Simulation summary

r2SCAN+rVV10 run on CdHgSe2 (#115) finished: average volume per atom = 28.9 Å³/atom
PBEsol run on MnFeCoNi5 (#25) finished: average volume per atom = 10.7 Å³/atom
PBEsol run on Hf3TiNb2N6 (#164) finished: average volume per atom = 10.7 Å³/atom
GFN1-xTB (tight binding) run on SnSi2Ge3 (#156) finished: average volume per atom = 24.9 Å³/atom
PET-OMat-S+D3(BJ) (machine-learned potential) run on silicon disulfide (#152) finished: average volume per atom = 20.8 Å³/atom; vs experiment: SiS2 (I-42d): volume 21.34 Å³/atom (diffraction)
PBE run on Al3PAs2 (P3m1) finished: average volume per atom = 23.0 Å³/atom
PBE run on germanium dioxide (#20) finished: average volume per atom = 17.0 Å³/atom; vs experiment: GeO2 (P42/mnm): volume 9.21 Å³/atom (diffraction)
PBEsol run on hafnium silicate (#69), biaxial ε∥ = +2.4%, (100) plane finished: average volume per atom = 24.0 Å³/atom; vs experiment: unstrained HfSiO4 (I41/amd): volume 10.73 Å³/atom (diffraction)
WC run on CdZnO2 (#160) finished: average volume per atom = 13.8 Å³/atom
PET-OMat-S (machine-learned potential) run on BaSrNiAsO6 (#119) finished: average volume per atom = 12.6 Å³/atom
PBEsol run on MoAl4 (Immm), at 2 GPa finished: average volume per atom = 17.2 Å³/atom
r2SCAN+rVV10 run on tsumoite (bismuth monotelluride) finished: average volume per atom = 34.9 Å³/atom; vs experiment: volume 33.94 Å³/atom (diffraction)